First-principles data

1. LiVO(PO4) (#67): r2SCAN+U atomic volume 10.9 Å^3/atom
2. Ag2WS4 (#121): r2SCAN+rVV10 theoretical energy band gap 1.46 eV
3. Ti2IBr3 (#31): HSE06 theoretical energy band gap 2.38 eV
4. Rb6OBr2 (#225): r2SCAN+rVV10 formation energy from the elements -1.13 eV/atom
5. Li6Mn5O12 (#162): r2SCAN+U atomic volume 9.5 Å^3/atom
6. Ta3C2 (R-3m), no spin: r2SCAN formation energy from the elements -0.71 eV/atom
7. Sr3Ag2AuBi3 (P63/mmc): r2SCAN atomic volume 30.2 Å^3/atom
8. Mo2ReC2 (#139): PBE bulk modulus K 334 GPa
9. CsCoO2 (#122): HSE06 atomic volume 18.0 Å^3/atom
10. BaSb2O6 (#162): r2SCAN+rVV10 theoretical energy band gap 3.78 eV
11. Ba2TiO4 (#14): r2SCAN formation energy from the elements -3.29 eV/atom; vs measured: formation enthalpy -2243 kJ/mol
12. TiTa2Be2 (P4/mbm), no spin: r2SCAN bulk modulus K 173 GPa
13. ThI3Cl (#76): r2SCAN+rVV10 atomic volume 36.0 Å^3/atom
14. YPdSn (Pnma): r2SCAN formation energy from the elements -0.99 eV/atom
15. LiPaCu2P2 (P-3m1): r2SCAN formation energy from the elements -0.72 eV/atom
16. Mg3Ni4Bi3 (#156): r2SCAN mass per unit volume 8.55 g/cm3, decomposition energy (negative if stable) 73 meV per atom, cohesive energy per atom 3.18 eV/atom, density of states at the Fermi energy 0.47 per eV per atom
17. TlTeO3F3 (#146): r2SCAN+rVV10 net magnetic moment μ 0.00 μB per atom
18. SbAsP2Se6 (P1): r2SCAN+rVV10 E_exfol 17.4 meV/Å²
19. CoMnF6 (#13): r2SCAN+U spin polarisation of the current along its most favourable direction 0.0 %, largest altermagnetic splitting between spin-up and spin-down bands 0.00 eV, mean altermagnetic spin-splitting energy ⟨ΔE⟩ 0.000 eV, energy by which the lowest altermagnetic ordering is favored over its best non-AM competitor -8.2 meV per magnetic atom
20. RbLiMnO2 (#38): r2SCAN net magnetic moment μ 0.00 μB per atom
21. CsMo3Te6 (P21/m): r2SCAN+rVV10 (remark: the magnetic order is undecided) net magnetic moment μ 0.04 μB per atom
22. SbPO2F6 (#2): r2SCAN+D4 net magnetic moment μ 0.00 μB per atom
23. Tl2HgF6 (#129): r2SCAN mass per unit volume 6.82 g/cm3, cohesive energy per atom 2.92 eV/atom
24. Li2NbSe2Br (#194): HSE06+D3 theoretical Eg (direct) 1.77 eV, mass per unit volume 5.58 g/cm3, decomposition energy (negative if stable) 62 meV per atom
25. MnRhO3 (#148): r2SCAN+rVV10 mass per unit volume 6.63 g/cm3, cohesive energy per atom 5.05 eV/atom, density of states at the Fermi energy 0.338 per eV per atom
26. CsHoZnSe3 (Cmcm): r2SCAN+rVV10 mass per unit volume 5.67 g/cm3, decomposition energy (negative if stable) -29 meV per atom; vs measured: density 5.604 g/cm³ (orthorhombic, 153 K, calculated from lattice parameters)
27. TbCo4B4 (#137): PBE shear elastic modulus 105 GPa, modulus of elasticity 274 GPa
28. RhF6 (#148): r2SCAN formation energy from the elements -1.43 eV/atom
29. SrV2(P2)(PO4)2 (#12): r2SCAN+U theoretical energy band gap 1.03 eV
30. NiTa2O6 (P42/mnm): r2SCAN+U formation energy from the elements -2.79 eV/atom
31. BaSrO2 (#166): r2SCAN+rVV10 net magnetic moment μ 0.00 μB per atom
32. CoCr5S8 (#10): r2SCAN formation energy from the elements -0.95 eV/atom